Calculated properties

Zn (Fm-3m)
functional: MACE-MPA-0 (machine-learned potential)
volume: 15.0 Å³/atom
observed: Zn (P63/mmc): volume 15.21 Å³/atom (diffraction)

Se8 W3 Zr1 (Pmm2), -0.5% uniaxial strain along [001]
functional: PBE+D3(BJ)
volume: 20.6 Å³/atom

Mo1 O12 Re2 Te1 (P4mm)
functional: SevenNet-0 (machine-learned potential)
volume: 14.1 Å³/atom

Nb1 O6 Ru1 Sr2 (I4/m)
functional: vdW-DF
volume: 13.3 Å³/atom

As1 Bi1 Ca4 (I4mm)
functional: DFT-r2SCAN
volume: 30.3 Å³/atom

Mo1 W1 (Cmmm), -0.8% uniaxial strain along [001]
functional: DFT-PBE
volume: 15.9 Å³/atom

Cd1 Hg1 S4 Zn2 (Cm)
functional: MACE-MPA-0 (machine-learned potential)
volume: 23.3 Å³/atom

La2HgGeO6 (P4/mmm)
functional: MACE-MPA-0 (machine-learned potential)
volume: 13.8 Å³/atom

ZrMoN2 (P-6m2), -0.5% biaxial strain in the (0001) plane
functional: DFT-PBE
volume: 12.8 Å³/atom

hcp Ti
functional: WC
volume: 16.8 Å³/atom
observed: volume 17.66 Å³/atom (diffraction)

As1 In2 P1 (P3m1), -0.5% uniaxial strain along [0001]
functional: DFT-PBEsol
volume: 26.7 Å³/atom

HfTe2 (Pa-3)
functional: rev-vdW-DF2
volume: 29.5 Å³/atom

C4 Er4 Ni13 (Cmmm)
functional: DFT-PBE
volume: 12.7 Å³/atom
observed: volume 12.86 Å³/atom (diffraction)

Co6 Ge6 Pr1 (Cmcm)
functional: DFT-PBE
volume: 14.0 Å³/atom

La2Zr2O7 (Fd-3m)
functional: DFT-PBE
volume: 14.6 Å³/atom
observed: volume 14.26 Å³/atom (diffraction)

As3 In4 Sb1 (P3m1)
functional: DFT-PBEsol
volume: 29.6 Å³/atom

C1 Si1 (R3m)
functional: GFN1-xTB (tight binding)
volume: 11.5 Å³/atom
observed: C1 Si1 (P3m1): volume 10.34 Å³/atom (diffraction)

Ge1 Hf1 Nb1 Si1 (Pmmm)
functional: DFT-PBE
volume: 17.3 Å³/atom

Au3 Rb1 Se2 (P-3m1)
functional: WC
volume: 27.9 Å³/atom
observed: volume 28.17 Å³/atom (diffraction)

Cr3 Fe1 O7 (R-3)
functional: PBE+U
volume: 11.7 Å³/atom

P2 Sb1 (P21/m)
functional: PBE+D3(BJ)
volume: 19.7 Å³/atom

In (I41/amd)
functional: DFT-PBE
volume: 28.4 Å³/atom
observed: In (I4/mmm): volume 26.02 Å³/atom (diffraction)

ZnTe (F-43m)
functional: PET-OMat-S (machine-learned potential)
volume: 29.5 Å³/atom
observed: volume 28.22 Å³/atom (diffraction)

WSe3 (Pm-3m)
functional: DFT-r2SCAN
volume: 29.6 Å³/atom

NiAs-type CrSb (P63/mmc)
functional: DFT-PBE
volume: 20.4 Å³/atom
observed: volume 19.88 Å³/atom (diffraction)

hexagonal WO3 (P6/mmm), +1.6% uniaxial strain along [0001]
functional: DFT-PBEsol
volume: 15.3 Å³/atom
observed: unstrained WO3 (P6/mmm): volume 14.99 Å³/atom (diffraction)

Ag1 Ni1 S2 Se2 (P2/m)
functional: PET-OMat-S (machine-learned potential)
volume: 19.3 Å³/atom

Cr1 Mo1 O8 Sr2 (I-4m2)
functional: DFT-r2SCAN
remark: doubtful
volume: 16.2 Å³/atom

Ga3AlP4 (Amm2)
functional: DFT (LDA)
volume: 20.1 Å³/atom

As1 Ba1 Y1 (I4/mmm)
functional: PET-OMAD-S (machine-learned potential)
volume: 27.3 Å³/atom

Mn1 Na1 O2 (P2/c), -2.4% biaxial strain in the (010) plane
functional: SevenNet-l3i5+D3(BJ) (machine-learned potential)
volume: 10.7 Å³/atom
observed: unstrained Mn1 Na1 O2 (C2/m): volume 10.70 Å³/atom (diffraction)

Fe2 Ni1 (P-3m1)
functional: DFT-PBEsol
volume: 11.0 Å³/atom